{"formula": "Cd₃S₄Zn", "sg": "P4̄3m, no. 215", "case": "at 1.5 GPa", "xc": "PBEsol0", "calculated band gap Eg [eV]": 2.93}
{"formula": "BaSn₂Zn₂", "sg": "P4/nmm, no. 129", "case": "+1% biaxial strain in the (001) plane", "xc": "PBE+D3(BJ)", "calculated band gap Eg [eV]": 0.00}
{"formula": "wurtzite aluminum antimonide", "lab value": "AlSb (sphalerite, F-43m): band gap = 1.6 eV (298 K)", "xc": "HSE06", "calculated band gap Eg [eV]": 1.56}
{"formula": "Sr₂N (strontium subnitride)", "sg": "R3̄m, no. 166", "case": "+1% uniaxial strain along [0001]", "xc": "PBEsol", "calculated band gap Eg [eV]": 0.00}
{"formula": "HfSTe", "sg": "R3m, no. 160", "xc": "SCAN", "calculated band gap Eg [eV]": 0.44}
{"formula": "Pb2ZrSnO6", "sg": "Amm2", "xc": "PBE0@PBE", "calculated band gap Eg [eV]": 4.32}
{"formula": "Pb₃SSeTe", "sg": "P3m1, no. 156", "xc": "PBE", "calculated band gap Eg [eV]": 0.33}
{"formula": "rock-salt CsCl", "sg": "Fm-3m", "case": "-1% biaxial strain in the (001) plane", "lab value": "unstrained CsCl (Pm-3m): band gap = 8.0 eV", "xc": "GW (G₀W₀@PBE)", "calculated band gap Eg [eV]": 7.58}
{"formula": "CGa₄", "sg": "P4̄3m, no. 215", "case": "at 6 GPa", "xc": "LDA+SOC", "calculated band gap Eg [eV]": 0.00}
{"formula": "AuCuSn₂", "sg": "P6̄m2, no. 187", "xc": "PBEsol", "calculated band gap Eg [eV]": 0.00}
{"formula": "Al₂F₉Ga", "sg": "P4/mmm, no. 123", "xc": "PBE0@PBE", "calculated band gap Eg [eV]": 8.25}
{"formula": "InS (indium monosulfide)", "case": "two-dimensional crystal, on the lattice of InSe", "xc": "PW91", "calculated band gap Eg [eV]": 1.30}
{"formula": "CuGa₂N₄Si", "sg": "P6̄m2, no. 187", "case": "+2.25% biaxial strain in the (0001) plane", "xc": "PBE+D3", "calculated band gap Eg [eV]": 0.00}
{"formula": "Mg₂O₇Zn₅", "sg": "R3m, no. 160", "xc": "HSE06", "calculated band gap Eg [eV]": 2.70}
{"formula": "GeSiO4", "sg": "P63", "case": "at 9 GPa", "xc": "GW (G₀W₀@PBE)", "calculated band gap Eg [eV]": 7.56}
{"formula": "fluorite cerium(IV) oxide", "lab value": "band gap = 3.2 eV (approximate value)", "xc": "PBE0", "calculated band gap Eg [eV]": 4.20}
{"formula": "AlAsInP", "sg": "Pmm2, no. 25", "xc": "HSE06@PBE", "calculated band gap Eg [eV]": 1.79}
{"formula": "MoSe₄W", "sg": "P6̄m2, no. 187", "lab value": "Mo0.5W0.5Se2 (monolayer, P63/mmc): optical gap = 1.65 eV (monolayer, 12 K, photoluminescence)", "xc": "GW (G₀W₀@LDA)", "calculated band gap Eg [eV]": 1.28}
{"formula": "HfO2", "sg": "Pca21", "lab value": "HfO2 (monoclinic, P21/c): band gap = 5.7 eV", "xc": "r²SCAN", "calculated band gap Eg [eV]": 4.95}
{"formula": "paraelectric LN", "sg": "R3̄c, no. 167", "case": "at 8 GPa", "lab value": "LiNbO3 (trigonal, R3c) at ambient pressure: band gap = 4.2 eV (single crystal)", "xc": "PBEsol", "calculated band gap Eg [eV]": 2.66}
{"formula": "CdHgMgSe₃", "sg": "P3m1, no. 156", "xc": "PBEsol+D3(BJ)", "calculated band gap Eg [eV]": 0.41}
{"formula": "MoN₄Nb₃", "sg": "Pmm2, no. 25", "xc": "PBEsol", "calculated band gap Eg [eV]": 0.00}
{"formula": "Ga₃InSe₄", "sg": "P3m1, no. 156", "xc": "HSE06@PBE", "calculated band gap Eg [eV]": 1.40}
{"formula": "F₁₂K₂SnW", "sg": "Cmmm, no. 65", "xc": "PBE", "calculated band gap Eg [eV]": 1.82}